DFT results

| Crystal | Symmetry | Case | Functional | Remark | Result | expt. |
|---|---|---|---|---|---|---|
| TiSi | Cmmm | - | r²SCAN | - | average DOS within approximately ±0.4 eV of the Fermi level 0.545 states/eV per atom | - |
| InGa2P3 | Cm | - | PBEsol | - | cell parameter a 14.61 Å; lattice parameter b 3.931 Å; cell parameter along the c axis 9.447 Å; cell angle beta (conventional cell) 105.8 degrees | - |
| Cd3HgTe4 | P-43m | - | PBE | - | calculated VBM–CBM gap 0.21 eV | Cd0.75Hg0.25Te (alloy, F-43m): optical gap 1.03 eV (film, electrodeposited, annealed at 300 C, optical absorption) |
| bcc Mo(001) slab | - | thickness t = 11.0 Å | r²SCAN | - | surface energy γ 3.52 J/m^2 | Mo (bcc, Im-3m): mean surface energy 2.2 J/m² |
| NaSbSSe | R3m | (11-20) surface, 6.1 Å film | HSE06@PBE | - | calculated VBM–CBM gap 1.31 eV | - |
| HfTaMoSi6 | P2 | W_Ta defect, substitution level 1/4 | PBE | doubtful: it includes the strain energy of another functional's geometry | substitutional energy 0.75 eV | - |
| Cd6S5Se | P3m1 | - | PBE+D3 | - | calculated widest band gap in the vicinity of the Fermi level 0.812 eV; calculated E_LUMO − E_HOMO 0.812 eV | - |
| YInB2N4 | Cm | (010) surface, 7.2 Å film | HSE06@PBE | - | electron affinity (EA) 2.85 eV | - |
| Ga4AlSb5(100) slab | Imm2 | thickness t = 4.4 Å | LDA | - | ionisation energy 5.04 eV | - |
| Cd(001) slab | I4/mmm | thickness t = 7.2 Å | WC | - | calculated VBM–CBM gap 0.00 eV | bulk Cd (P63/mmc): band gap 0 eV (a metal, no gap) |
| Mg2AlN2I | I-4m2 | Li_Mg defect (4-fold site), substitution level 1/10 | PBEsol | doubtful: the moment doesn't fit the electron count, so bands are partly filled on this k-mesh | net spin magnetisation per cell 0.582 μB; largest single-site spin moment (m_max) 0.066 μB | - |
| Li2TaNbO6 | R3 | neutral V_Nb defect, 40-atom cell, chemical potentials of the pure elements | PBEsol | doubtful: it includes the strain energy of another functional's geometry | formation energy E_f 17.68 eV | - |